First-principles data

## PaNiP (space group P6_3/mmc)
r²SCAN results
formation energy: -1.17 eV/atom

## YCuOSe (space group P4/nmm)
r2SCANh results
formation energy: -2.24 eV/atom

## EuSi(PO4)2 (space group P-4)
r²SCAN results
formation energy: -2.63 eV/atom

## Sr3Si5 (space group P-62m)
GGA-PBE results
formation energy: -0.38 eV/atom

## Cs2FeCrS4 (space group C2)
r²SCAN results
formation energy: -1.16 eV/atom

## Sr2CuAuAs2 (space group Pmmn)
r2SCAN+rVV10 results
formation energy: -1.00 eV/atom

## molybdenum ferrite (Fe2MoO4) (space group Pma2)
r²SCAN results
formation energy: -1.63 eV/atom

## Ba2CoRuO6 (space group P-3m1)
r2SCAN+U results
formation energy: -2.10 eV/atom

## YbZrF6 (space group Fm-3m)
PBE0 results
formation energy: -3.98 eV/atom

## AgZn4As3 (space group R-3m)
GGA-PBE results
formation energy: -0.05 eV/atom

## Tl2CuNiCl6 (space group Cmmm)
r²SCAN results
formation energy: -1.00 eV/atom

## U2Ni12P7 (space group P-6)
r²SCAN results
formation energy: -0.70 eV/atom

## Rb7Br9 (space group P2/m)
r²SCAN results
formation energy: -1.75 eV/atom

## Mn2Zr6N7 (space group P4/mmm)
r²SCAN results
formation energy: -1.56 eV/atom

## silver(I) bromide (AgBr) (space group P6_3/mmc)
r²SCAN results
formation energy: -0.45 eV/atom
observed: AgBr (Fm-3m): formation enthalpy = -0.52013 eV/atom (298 K)

## YbMn2Sb2 (space group P-3m1)
r2SCAN+rVV10 results
formation energy: -0.61 eV/atom

## V3Mn2Ge3O (space group P6_3/mcm)
r²SCAN results
formation energy: -0.64 eV/atom

## ZrMn6Sn2Ge2As2 (space group P6/mmm)
r²SCAN results
formation energy: -0.21 eV/atom

## L21 Co2FeSi
r²SCAN results
formation energy: -0.42 eV/atom
observed: formation enthalpy = -154 kJ/mol, or -0.398 eV/atom (powder, 298 K, high-temperature direct synthesis calorimetry)

## NdCrO3 (space group Pnma)
HSE results
formation energy: -3.01 eV/atom

## BaPtSb (space group P-6m2)
r2SCAN+rVV10 results
formation energy: -1.07 eV/atom

## KUVO6 (space group P21/c)
r²SCAN results
formation energy: -2.92 eV/atom

## MoIr3Al4 (space group Im-3m)
GGA-PBE results
formation energy: -0.66 eV/atom

## Li2Ba (space group P63/mmc)
r²SCAN results
formation energy: 0.00 eV/atom

## La2B7C (space group P4bm), no spin
GGA-PBE results
formation energy: -0.42 eV/atom

## nitrogen dioxide (NO2) (space group P2_1/m)
r2SCAN+D4 results
formation energy: -0.11 eV/atom

## ScNbAl2 (space group I4/mmm)
GGA-PBE results
formation energy: -0.36 eV/atom

## MgGe2N2 (space group P-3m1)
r2SCAN+rVV10 results
formation energy: -0.27 eV/atom

## germanium monotelluride (GeTe) (space group P2_13)
r2SCAN+D4 results
formation energy: -0.02 eV/atom
observed: GeTe (R3m): formation enthalpy = -7.8 kcal/mol (298 K)

## Na4CuAgAs2 (space group C2/m)
r²SCAN results
formation energy: -0.47 eV/atom

## PdSe2 (space group P2/m), no spin
r2SCAN+rVV10 results
formation energy: -0.23 eV/atom

## MgFe2Mo2O8Cl2 (space group C2/m)
r2SCAN+U results
formation energy: -1.93 eV/atom